We ran PBEsol on Hf$_{3}$TiC$_{4}$ (space group Pmmm) (-2% (001) biaxial strain) and found that its electronic DOS in a window of about ±0.2 eV centered on the Fermi energy is 0.144 states/eV per atom, its E$_{strain}$ is 17.26 meV atom⁻¹ and its average in-plane stress (tensile positive) is -12.06 GPa.

When Mg$_{3}$Sn (space group Pm$\bar{3}$m) is calculated with PBEsol, the electronic DOS in a window of about ±0.2 eV centered on the Fermi energy is 0.407 states/eV per atom and the ⟨v$_{F}$⟩ is 9.573 10⁵ m/s.

When NbMoSe4 (space group P-6m2) (-0.75% biaxial strain in the (0001) plane) is calculated with rev-vdW-DF2, the electronic DOS in a window of about ±0.2 eV centered on the Fermi energy is 0.467 states/eV per atom, the E$_{strain}$ is 1.727 meV atom⁻¹ and the average in-plane stress (tensile positive) is -1.525 GPa.

We ran PBE on RuCoAl$_{2}$ (space group P4/mmm) and found that its electronic DOS in a window of about ±0.2 eV centered on the Fermi energy is 0.571 states/eV per atom and its ⟨v$_{F}$⟩ is 3.818 10⁵ m/s.

When PbSi2C2Sn (space group Imm2) is calculated with PBE, the electronic DOS in a window of about ±0.2 eV centered on the Fermi energy is 0.270 states/eV per atom.

In experiments on FeNi3 (Pm-3m), the ordered moment is 3.1 μB (single crystal, for Fe, 300 K, atomically ordered, neutron scattering). When L12 FeNi3 (space group Pm-3m) is calculated with rSCAN, the electronic DOS in a window of about ±0.2 eV centered on the Fermi energy is 0.575 states/eV per atom, the ⟨v$_{F}$⟩ is 3.942 10⁵ m/s, the spin polarisation near the Fermi level is -56.18 % and the maximum atom-resolved spin moment is 3.119 Bohr magnetons.

We ran r²SCAN on HfTi$_{3}$N$_{4}$ (space group C2/m) (-1% (100) biaxial strain) and found that its electronic DOS in a window of about ±0.2 eV centered on the Fermi energy is 0.399 states/eV per atom, its E$_{strain}$ is 3.599 meV atom⁻¹ and its average in-plane stress (tensile positive) is -5.546 GPa.

We ran r²SCAN on an isolated sheet of NbSe$_{2}$ and found that its electronic DOS in a window of about ±0.2 eV centered on the Fermi energy is 0.671 states/eV per atom.

We ran vdW-DF-cx+U on Y$_{2}$AuAgSb$_{4}$ (space group P$\bar{4}$m2) and found that its electronic DOS in a window of about ±0.2 eV centered on the Fermi energy is 0.293 states/eV per atom.

When PbSi$_{3}$C$_{2}$Ge$_{2}$ (space group Pm) is calculated with r²SCAN, the electronic DOS in a window of about ±0.2 eV centered on the Fermi energy is 0.028 states/eV per atom.

We ran LDA on CoNi2Si6 (space group Immm) (+2% uniaxial strain along [010]) and found that its electronic DOS in a window of about ±0.2 eV centered on the Fermi energy is 0.159 states/eV per atom.

When AgGaOTe (space group R3m) (P = 8 GPa) is calculated with r²SCAN, the electronic DOS in a window of about ±0.2 eV centered on the Fermi energy is 0.378 states/eV per atom.

We ran PBEsol on Pb$_{2}$HfSnSe$_{6}$ (space group P4/mmm) (P = 2.5 GPa) and found that its electronic DOS in a window of about ±0.2 eV centered on the Fermi energy is 0.357 states/eV per atom.

As measured, LaMnO3 (orthorhombic, Pnma) has an ordered moment of 3.7 μB (for Mn, 4.2 K). When LaMnO3 (space group Pm-3m) is calculated with LAK, the electronic DOS in a window of about ±0.2 eV centered on the Fermi energy is 0.096 states/eV per atom, the spin polarisation near the Fermi level is 99.88 % and the maximum atom-resolved spin moment is 3.734 Bohr magnetons.

When WTa$_{2}$ (space group Fmmm) is calculated with PBE, the electronic DOS in a window of about ±0.2 eV centered on the Fermi energy is 0.921 states/eV per atom and the ⟨v$_{F}$⟩ is 5.609 10⁵ m/s.

We ran PBEsol on HfZrTaO6 (space group P3m1) and found that its electronic DOS in a window of about ±0.2 eV centered on the Fermi energy is 0.684 states/eV per atom.

As measured, ZrN (Fm-3m) has a shear modulus of 159 GPa (NaCl type), a Young's modulus of 510 GPa (fcc), a C11 of 471 GPa (295 K, neutron scattering) and a C12 of 88 GPa (295 K, neutron scattering). When rock-salt ZrN is calculated with LDA, the electronic DOS in a window of about ±0.2 eV centered on the Fermi energy is 0.316 states/eV per atom, the ⟨v$_{F}$⟩ is 10.60 10⁵ m/s, the modulus of rigidity (Hill average) is 172.4 GPa, the polycrystalline Young's modulus (Hill) is 430.7 GPa, the single-crystal elastic constant C11 is 631.5 GPa and the single-crystal elastic constant C12 is 113.0 GPa.

In experiments on BiFeO3 (R3c), the ordered moment is 3.7 μB (perovskite, for Fe, neutron diffraction). We ran PW91 on R-phase BiFeO$_{3}$ (remark: not the ground state) and found that its electronic DOS in a window of about ±0.2 eV centered on the Fermi energy is 0.638 states/eV per atom, its spin polarisation near the Fermi level is -58.13 % and its maximum atom-resolved spin moment is 3.129 Bohr magnetons.

We ran PBEsol on simple cubic Bi and found that its electronic DOS in a window of about ±0.2 eV centered on the Fermi energy is 0.561 states/eV per atom and its ⟨v$_{F}$⟩ is 16.51 10⁵ m/s.

We ran PBEsol on ReRu$_{4}$Ir$_{3}$ (space group P3m1) (-2% (11$\bar{2}$0) biaxial strain) and found that its electronic DOS in a window of about ±0.2 eV centered on the Fermi energy is 0.726 states/eV per atom, its E$_{strain}$ is 27.33 meV atom⁻¹ and its average in-plane stress (tensile positive) is -16.12 GPa.

When La2VMoN4 (space group P-6m2) is calculated with WC, the electronic DOS in a window of about ±0.2 eV centered on the Fermi energy is 0.369 states/eV per atom.

We ran LDA on BiP$_{6}$ (space group C2/m) (under uniaxial strain of +1.5% in the [001] direction) and found that its electronic DOS in a window of about ±0.2 eV centered on the Fermi energy is 0.407 states/eV per atom.

When Zr$_{2}$AgIn (space group P4mm) (fixed Ti$_{2}$AgIn cell) is calculated with PBEsol, the electronic DOS in a window of about ±0.2 eV centered on the Fermi energy is 0.737 states/eV per atom and the ⟨v$_{F}$⟩ is 3.535 10⁵ m/s.

When Tl$_{2}$PBr (space group P4/mmm) is calculated with r²SCAN+rVV10, the electronic DOS in a window of about ±0.2 eV centered on the Fermi energy is 0.370 states/eV per atom and the ⟨v$_{F}$⟩ is 7.028 10⁵ m/s.